| Compound | Space group | System | Theory | Remark | Result | lab value |
|---|---|---|---|---|---|---|
| Mo2S3Se | R3m | I substituting for Se (site 1 of 2), 1 in 6 | optB86b-vdW | doubtful: it includes the strain energy of another functional's geometry | substitutional energy 1.47 eV | - |
| RbK2P | No. 225 | - | PET-MAD-S 1.6 (machine-learned potential) | - | volume per atom 31.9 Å^3/atom | - |
| CrGeO4(110) | No. 109 | film thickness 4.4 Å | BEEF-vdW | - | largest atomic spin magnetic moment 1.908 μB | - |
| LaPt3Sn | No. 99 | neutral v(Pt) defect (10-fold site), periodic cell with 30 atoms | HSE06 | - | density of states within about 0.4 eV of the Fermi energy 0.371 states/eV per atom | - |
| Cu2GaAlO4 | Pmma | neutral F interstitial, 32-atom cell | PBEsol | - | net spin magnetic moment per cell 1 μB; largest atomic spin magnetic moment 0.279 μB | - |
| Y3RhGe3 | No. 2 | neutral v(Ge) defect (next to 1 Ge, 1 Rh and 7 Y), relative to the pure elements, supercell of 28 atoms | PBEsol | - | energy of formation 3.22 eV | - |
| L12 TiIr3 | Pm-3m | La substituting for Ti, 1 in 8 | TPSS | doubtful: it includes the strain energy of another functional's geometry | substitutional energy 3.21 eV | - |
| Mo2AsS2 | P-1 | neutral S-on-As antisite, 30-atom cell, from the pure elements | PBEsol | - | energy of formation -0.55 eV | - |
| Sc2Ni3Zn | No. 194 | - | PBEsol | without LO-TO splitting | highest optical phonon frequency at Γ 313 cm⁻¹ | - |
| chalcopyrite CuInSe2 | No. 122 | Tl(In) defect, 1 in every 8 substituted | r²SCAN | - | cell parameter a 5.819 angstrom; unit-cell edge length c 11.69 angstrom; ⟨d_NN⟩ (dopant site, 4-fold coordination) 2.707 angstrom; atomic volume change ΔΩ/Ω_0 0.651 % | - |
| Mg2YAs2 | P-3m1 | (10-11) surface, 13.1 Å film | r2SCAN+D3(BJ)+SOC | - | density of states within about 0.2 eV of the Fermi energy 0.330 states/eV per atom | - |
| GdNbO4 | No. 15 | P(O) defect (3-fold site), 1 in every 16 substituted | PBEsol+U | - | calculated width of the largest electronic gap close to E_F 0.923 eV; calculated electronic gap between occupied and empty levels 0.284 eV | undoped GdNbO4 (monoclinic fergusonite, C2/c): band gap 4.93 eV (powder, UV-vis diffuse reflectance) |